At the AM05 level, K2CdSnS4 (C2) shows a volume per atom of 29.2 Å³/atom. At the GAM level, In2SbAs (P3m1) shows a volume per atom of 34.8 Å³/atom. According to MS-B86bl, Sr2RuN2 (I4/mmm) has a volume per atom of 19.8 Å³/atom. At the MACE-MPA-0 (machine-learned potential) level, Sc2Pt2Zn (C2/m) shows a volume per atom of 18.4 Å³/atom. At the hybrid DFT (HSE06) level, Ir5Pt3 (P4/mmm) shows a volume per atom of 14.4 Å³/atom. According to DFT (r2SCAN), Sn2GeSTe2 (P3m1) (at p = 4 GPa) has a volume per atom of 26.1 Å³/atom. At the DFT (r2SCAN) level, Sc3NiCu2 (Cmmm) (-1.5% equibiaxial strain in (001)) shows a volume per atom of 16.3 Å³/atom. At the WC level, AgBS2 (Cc) (at p = 4 GPa) shows a volume per atom of 17.0 Å³/atom. According to vdW-DF-cx, CsScO2 (P4/nmm) has a volume per atom of 18.7 Å³/atom. According to DFT (PBEsol), Heusler TiNi2Ga has a volume per atom of 12.3 Å³/atom. In the lab, it shows a volume of 12.71 Å³/atom (diffraction). According to DFT (PBEsol), HfZr2GeO8 (P2/m) has a volume per atom of 11.8 Å³/atom. According to r2SCAN-L, Cu2SiS3 (Cmc21) (+1.5% biaxial strain in the (010) plane) has a volume per atom of 17.8 Å³/atom.